## TiTa₂W₅ in I4/mmm
PET-OMat-S (machine-learned potential) results
wavenumber of the lowest-lying optical phonon at the Brillouin zone centre (negative if imaginary): 125.3 cm⁻¹

## Ti₃Se₂S₄ in C2/m
BEEF-vdW results
volume per atom: 21.9 Å³ per atom

## Sn₂Pt₂S₆TeSe in Cm
RS-DDH results
calculated E_gap: 1.21 eV

## AgGaSiSe4 in I-4
WC results
formation energy: -0.43 eV atom⁻¹

## ScI₃ in R3̄, -1.5% biaxial strain in the (0001) plane
PET-OMat-S+D3(BJ) (machine-learned potential) results
wavenumber of the lowest-lying optical phonon at the Brillouin zone centre (negative if imaginary): 47.79 cm⁻¹

## NaSr₂TlCl₆ in R3
PBEsol results
total (electronic + ionic) dielectric constant: 7.6

## Ga₂In₂As₂PSb in P2
r2SCAN results
average nearest-neighbor distance at the 4-coordinate In site: 2.649 Å

## Ge₇Si₃C₄ in R3m
LDA results
density of states N(E) averaged over approximately E_F ± 0.4 eV: 0.187 states/eV per atom

## Cd₂GeTe₄ in I4̄
PBEsol results
wavenumber of the lowest-lying optical phonon at the Brillouin zone centre (negative if imaginary): 42.36 cm⁻¹

## TiRu₂P₂ in I4/mmm
PBEsol results
formation energy: -0.74 eV atom⁻¹

## Ca2WO5 in C2
PBEsol results
formation energy: -2.77 eV atom⁻¹

## Sc₃GeSe₂ in Immm, +1.5% uniaxial strain along [100]
HSE06 results
remark: without LO-TO splitting
highest optical phonon frequency at Γ: 260 cm⁻¹

## Ba₃Ga₂O₆ in I4/mmm
MACE-MPA-0 (machine-learned potential) results
wavenumber of the lowest-lying optical phonon at the Brillouin zone centre (negative if imaginary): 63.24 cm⁻¹

## CdTi₄SnC₂ in P6̄m2
PBEsol results
wavenumber of the lowest-lying optical phonon at the Brillouin zone centre (negative if imaginary): 68.11 cm⁻¹
basal-plane ρ_e-ph at room temperature: 11.80 uOhm cm
c-axis ρ_e-ph at room temperature: 83.49 uOhm cm
electron-phonon interaction constant lambda: 0.169
electronic MFP λ_e (T = 300 K): 11.89 nm

## Ga₃BP₄ in R3m
EV93 results
directional harmonic mean hole mass ⟨1/m_h*⟩⁻¹: 0.260 m₀

## wurtzite InAs in P6₃mc, +1.6% uniaxial strain along [0001]
PBEsol results
volume per atom: 28.4 Å³ per atom
expt.: unstrained InAs (F-43m): volume = 27.79 Å³/atom (diffraction)

## Rb2ScCl5 in P4/mmm
r2SCAN results
remark: without LO-TO splitting
highest optical phonon frequency at Γ: 317 cm⁻¹

## MnFeAs₄ in P2/m
r2SCAN results
remark: doubtful: it relaxed to a cell whose proportions differ from the given one's by over 8%
volume per atom: 16.6 Å³ per atom

## W2IrRh in I4/mmm
vdW-DF-cx results
density of states N(E) averaged over approximately E_F ± 0.2 eV: 0.451 states/eV per atom
average band velocity magnitude at E_F: 7.326 10⁵ m/s

## Ta₂Nb₂AsN₃ in Pmm2, +1.6% biaxial strain in the (001) plane
MACE-MPA-0 (machine-learned potential) results
remark: doubtful: it relaxed to a cell whose proportions differ from the given one's by over 8%; without LO-TO splitting
highest optical phonon frequency at Γ: 450 cm⁻¹

## CsMgTlF4 in I4mm
PBEsol results
directional harmonic mean hole mass ⟨1/m_h*⟩⁻¹: 1.214 m₀
polycrystalline shear modulus in the Voigt-Reuss-Hill approximation: 12.65 GPa
E_VRH: 33.74 GPa
elastic tensor component C11: 74.73 GPa
elastic tensor component C12: 30.25 GPa

## W4NbC5 in Amm2
PET-OMAD-S (machine-learned potential) results
wavenumber of the lowest-lying optical phonon at the Brillouin zone centre (negative if imaginary): 153.3 cm⁻¹

## Na4BaSr3As4 in P-43m
r2SCAN+SOC results
electron effective mass m*: 0.21 m₀

## WAl in P4/nmm
GW (G0W0 from PBE) results
density of states N(E) averaged over approximately E_F ± 0.4 eV: 0.470 states/eV per atom